Computed values

formula  space group  functional  result  lab value
Ge1 Pd2 Si1 Sr1  #107  r2SCAN meta-GGA  mean Bader atomic volume of strontium 17.7 Å3; mean Bader atomic volume of palladium 20.5 Å3; mean Bader atomic volume of germanium 19.9 Å3; mean Bader atomic volume of silicon 17.1 Å3  -
Ac1 Se4 Tl5  #12  r2SCAN+rVV10  electron occupation of the 4p subshell per selenium atom 4.5; DOS-weighted average of E − E_VBM over occupied Se 4p states -1.83 eV  -
Ca2 Ru1 Zn6  #164  r2SCAN meta-GGA  interband contribution to ε_2 at 3 eV 12; interband contribution to ε_2 at 5 eV 3.7  -
face-centered cubic hafnium metal  -  r2SCAN meta-GGA  dip position in the reflection spectrum 420 nm; reflectance at the dip minimum 42 %  -
half-Heusler LiAlSn  -  r2SCAN meta-GGA  distance to the convex hull 0.0 meV per atom; cohesive energy of the solid 3.04 eV/atom; mass density 3.85 g/cm3; energy of formation including the spin-orbit interaction -0.233 eV/atom  -
As1 Sb1 Sc4 Se2  #10  r2SCAN meta-GGA  ratio of absorption cross-section to particle volume for a small sphere suspended in water at wavelengths of 400 to 700 nm 14 μm²/μm³; ratio of absorption cross-section to particle volume for a small sphere suspended in water at wavelengths of 700 to 1350 nm 13 μm²/μm³  -
Ca2Pt4GaSi3  P-4m2  r2SCAN meta-GGA  Ca 3d partial density of states at the Fermi level per eV per Ca atom 0.40; Pt 5d partial density of states at the Fermi level per eV per Pt atom 0.35; Ga 4s partial density of states at the Fermi level per eV per Ga atom 0.041; Ga 4p partial density of states at the Fermi level per eV per Ga atom 0.42; Si 3p partial density of states at the Fermi level per eV per Si atom 0.45  -
Ag3 Ba2 Bi4 Sr1  #115  r2SCAN+rVV10  V/N 31.7 Å^3/atom  -
Ba4 Na1 O12 Pu3  #12  r2SCAN+U  mean Bader atomic volume of sodium 8.1 Å3; mean Bader atomic volume of barium 24.3 Å3; mean Bader atomic volume of plutonium 14.4 Å3; mean Bader atomic volume of oxygen 15.1 Å3  -
WMnAl2  P4mm  r2SCAN meta-GGA  stiffness matrix element C11 343 GPa; stiffness matrix element C12 121 GPa; stiffness matrix element C13 144 GPa; stiffness matrix element C33 252 GPa; stiffness matrix element C44 192 GPa; stiffness matrix element C66 150 GPa  -
Au2 Ca1 Zn3  #191  r2SCAN meta-GGA  unscreened plasma frequency 6.45 eV; √⟨v_F²⟩ 8.99 ×10⁵ m/s; ρλ 12.0 ×10⁻¹⁶ Ω m²; minimum plasma frequency 5.68 eV; largest intraband plasma frequency 7.76 eV; ρλ product along the best axis 8.88 ×10⁻¹⁶ Ω m²  -
KNaPt(CN)₄·3H₂O  #9  HSE06 hybrid DFT  theoretical E_g (direct) 1.87 eV; theoretical fundamental gap including spin–orbit effects 1.74 eV; theoretical SOC-corrected minimum direct gap 1.74 eV  -
C₁₁H₁₂N₄O  #15  r2SCAN+rVV10  CBM effective mass 5.90 m_0  -
HfTi2Fe4As4  Pm  r2SCAN meta-GGA  electron occupation of the 4s subshell per arsenic atom 1.6; centroid of the occupied As 4s PDOS (E_F = 0) -12.28 eV; electron occupation of the 4p subshell per arsenic atom 3.9; centroid of the occupied As 4p PDOS (E_F = 0) -4.41 eV  -
BaAlBO4  Cm  r2SCAN meta-GGA  theoretical E_g (direct) 4.98 eV  -
Al7 Pd2 Zr3  #166  r2SCAN meta-GGA  resistivity–mean free path product along the worst axis 29.2 ×10⁻¹⁶ Ω m²  -
Zn2TiO4  Imma  r2SCAN meta-GGA  bulk modulus K 177 GPa  Zn2TiO4 (alloy, Fd-3m): bulk modulus 162 GPa (synchrotron XRD in a diamond-anvil cell)
Al1 Ca3 Na3 P4  #186  r2SCAN meta-GGA  CBM effective mass 0.49 m_0  -
Al1 Au4 Mg1 Sc2  #166  r2SCAN meta-GGA  interband contribution to ε_2 at 3 eV 10; interband contribution to ε_2 at 5 eV 7.4  -
C4H5LiO2  C2/c  r2SCAN + SOC  spin-orbit-induced spin splitting in the valence band 0.00 meV; coefficient α of the SOC-induced valence-band spin splitting 0.00 eV Å; conduction-band spin splitting Δ_c 0.00 meV; conduction-band spin-splitting constant α 0.00 eV Å  -
Cu2 Ge1 Si1 Y2  #187  r2SCAN meta-GGA  optical dielectric constant (real part, 633 nm) -7.6; ε_2 at 633 nm 15  -
C₁₅H₉BrCl₂O  #2  r2SCAN+rVV10  energy separation ΔE to the next valence band 0.05 eV  -
Br2 F4 Ir1 Rb2  #139  r2SCAN meta-GGA  V_zz(Rb) 4.15 ×10²¹ V/m²; Rb quadrupolar asymmetry parameter η_Q 0.00; magnitude of C_Q(Rb) 13.4 MHz; highest Rb NQR frequency 6.70 MHz; V_zz(Br) 44.7 ×10²¹ V/m²; Br quadrupolar asymmetry parameter η_Q 0.00  -
C₁₆H₁₂N₂O  #1  r2SCAN+rVV10  stiffness matrix element C44 4.1 GPa; stiffness matrix element C55 4.8 GPa; stiffness matrix element C66 3.2 GPa; stiffness matrix element C14 0.1 GPa; stiffness matrix element C15 0.0 GPa; stiffness matrix element C16 -1.0 GPa  -
Bi2 Cu1 In1 Se5  #36  r2SCAN shifted to the HSE06 gap + SOC  refractive index at 589 nm for light polarized along a 4.63; refractive index along the b axis at 589 nm 4.64; refractive index for 589 nm light polarised parallel to the c-axis 3.90  -
Mg6Zn5Al  Cmmm  r2SCAN meta-GGA  Fermi-level density of states 0.31 per eV per atom  -
Ba2 Cr2 F2 O1 Se2  #139  HSE06 hybrid DFT  theoretical bandgap 1.55 eV  -
Cd1 Hg1 Se2  #31  r2SCAN+rVV10  CBM effective mass 0.04 m_0  -
K1 Sn1 Te3 Zn1  #11  r2SCAN+rVV10  resistivity–mean free path product along the worst axis 781 ×10⁻¹⁶ Ω m²  -
Co1 Ga2 Ni1 Y1  #119  r2SCAN meta-GGA  electron occupation of the 4s subshell per gallium atom 1.2; centroid of the occupied Ga 4s PDOS (E_F = 0) -6.89 eV; electron occupation of the 4p subshell per gallium atom 2.5; centroid of the occupied Ga 4p PDOS (E_F = 0) -2.74 eV  -
Cu1 Ni2 Zr1  #59  r2SCAN meta-GGA  average Bader charge of Zr 1.58 e; average Bader charge of Ni -0.59 e; average Bader charge of Cu -0.40 e  -
Ga1 I1 Sc1  #164  r2SCAN+rVV10  heat of formation -1.03 eV/atom  -